Calculated properties

crystal; symmetry; system; experimental value; method; remark; result
CoV; Pm-3m; -1% uniaxial strain along [110]; -; DFT (PBEsol); -; "near-Fermi-level density of states (DOS, window half-width ≈ 0.2 eV) 1.091 states/eV per atom; average vF 2.559 10⁵ m/s; spin polarization around the Fermi energy 66.06 %; highest spin magnetic moment among all atomic sites 1.171 μ_B; magnetocrystalline anisotropy energy (positive for an easy axis) -0.001 meV atom⁻¹; magneto-crystalline anisotropy energy (MAE) per volume (positive values favour an easy axis) -0.020 MJ/m³"
Cd2LaNi intermetallic; Cmcm, #63; +0.75% [010] uniaxial strain; -; r2SCAN meta-GGA; -; "maximum distance from Cd to its first-shell neighbors 3.396 Å; average transverse strain -0.216 %"
W2Mo8AlNi intermetallic; P-1, #2; -; -; DFT (PBEsol); -; V/N 15 A^3/atom
mercury zinc arsenide (HgZn4As3); R-3m, #166; -; -; PET-OMAD-S (machine-learned potential); -; lowest zone-center optical phonon frequency (negative if imaginary) 22.75 1/cm
IrNi4; I4/mmm; -; -; DFT (PBEsol); without LO-TO splitting; highest optical phonon frequency at Γ 283 1/cm
barium titanium tin oxide (Ba2TiSnO6); P4/mmm, #123; -; -; PET-MAD-S 1.6+D3(BJ) (machine-learned potential); -; "GH 111.6 GPa; E_VRH 273.4 GPa; second-order elastic constant C11 309.1 GPa; second-order elastic constant C12 91.32 GPa; second-order elastic constant C13 95.13 GPa; second-order elastic constant C33 310.7 GPa"
ZrNbCu2Sn4 intermetallic; Cm, #8; -; -; r²SCAN+rVV10; -; calculated Eg 0.0 eV
C6H4ClNO2; P-1, #2; at 1.5 GPa; C6H4ClNO2 (P-1) at ambient pressure: volume = 11.04 Å³/atom (90 K, diffraction); PET-OMat-S+D3(BJ) (machine-learned potential); -; V/N 10 A^3/atom
barium strontium titanium sulfide (BaSrTiS4); I4mm, #107; keeping the BaSrZrS4 lattice; -; B3PW91; -; calculated smallest direct gap 1.357 eV
MgRuIn intermetallic; Amm2, #38; (001) plane strained biaxially by -3.6%, remaining dimensions unchanged; -; PET-MAD-S 1.6 (machine-learned potential); -; "energy relative to the unstrained structure 39.96 meV atom⁻¹; mean biaxial stress (tension positive) -11.46 GPa"
ordered Zr0.5Ti2.5C2; P3m1, #156; -; -; MACE-MPA-0 (machine-learned potential); -; V/N 13 A^3/atom
sellaite (magnesium difluoride); -; -; static permittivity = 5.1; r2SCAN meta-GGA; -; static relative permittivity 5
hafnium tin oxide (HfSnO4); Pmn2_1, #31; +1% [001] uniaxial strain; -; HSE06@PBE; -; calculated Eg 4.1 eV
GePBr; P6_3mc, #186; -; -; HSEsol; -; calculated smallest direct gap 1.583 eV
CS14; R-3m, #166; under biaxial strain of +1.5% in the (0001) plane; -; DFT-LDA; -; calculated smallest direct gap 2.598 eV
MnCo2PdNi4 intermetallic; Pmmm, #47; -; -; OFR2; -; magnetic moment per atom 1.2 μB/atom
HfW2O8 (hafnium tungstate); P-3m1, #164; -; -; HSE06+D3; -; calculated smallest direct gap 5.321 eV
CdZr3S; Cmcm; -; -; DFT (PBEsol); -; V/N 20 A^3/atom
Nb2TiGeC4; P3m1; on the lattice of Nb2TiSiC4; -; HSEsol+SOC; -; calculated Eg 0.0 eV
Co2Rh2Y4BC; I4/mmm, #139; uniaxial strain ∥ [001]: -1.5%, transverse dimensions constant; -; r2SCAN meta-GGA; -; "near-Fermi-level density of states (DOS, window half-width ≈ 0.2 eV) 0.359 states/eV per atom; spin polarization around the Fermi energy -13.86 %; highest spin magnetic moment among all atomic sites 0.961 μ_B"
Co2Ag2Cu3 intermetallic; R3m, #160; at 6 GPa; -; DFT (PBEsol); -; calculated Eg 0.0 eV
ZrK2F4Br2; I4/mmm, #139; -; -; HSE06 hybrid DFT; -; incompressibility 16 GPa
Al3InSTe5; Cm, #8; -; -; rVV10; doubtful; electron band mass 0.31 m₀
magnesium lanthanum nickel antimonide (MgLaNi2Sb2); P-3m1, #164; -; -; DFT (PBEsol); -; calculated Eg 0.0 eV
Ni6CuAgIn4; I4/mmm; on the lattice of Ni6CuAgAl4; -; r2SCAN meta-GGA; -; incompressibility 314 GPa
Cu2AuAsSe4; P-42m, #111; -; -; r2SCAN meta-GGA; -; "reflectivity R(λ = 589 nm) 41.89 %; optical constant n at 589 nm 2.448; k at 589 nm 2.228; optical constant n at 193 nm 2.010; k at 193 nm 1.962"
Tl4IrS4; C2/m; -; -; optB88-vdW; -; near-Fermi-level density of states (DOS, window half-width ≈ 0.2 eV) 0.474 states/eV per atom
high-temperature trivanadium pentoxide; -; at 7.5 GPa; V3O5 (P2/c) at ambient pressure: ordered moment = 1.05 μB (for V, 1.5 K, neutron powder diffraction); DFT (PBEsol); -; "near-Fermi-level density of states (DOS, window half-width ≈ 0.4 eV) 0.654 states/eV per atom; spin polarization around the Fermi energy 67.23 %; highest spin magnetic moment among all atomic sites 1.517 μ_B"
Pd2PTe3; P-3m1, #164; -; -; TM; -; near-Fermi-level density of states (DOS, window half-width ≈ 0.4 eV) 0.409 states/eV per atom
TaMnGa intermetallic; I4mm, #107; -; -; MACE-MPA-0 (machine-learned potential); doubtful: it relaxed to a cell whose proportions differ from the given one's by over 8%; lowest zone-center optical phonon frequency (negative if imaginary) 86.34 1/cm
vanadium gallium nitride (V6GaN); R-3, #148; -; -; HSE06 hybrid DFT; -; calculated Eg 0.0 eV
Al4Fe2IrRh intermetallic; P4/mmm, #123; -; -; N12; -; near-Fermi-level density of states (DOS, window half-width ≈ 0.2 eV) 0.657 states/eV per atom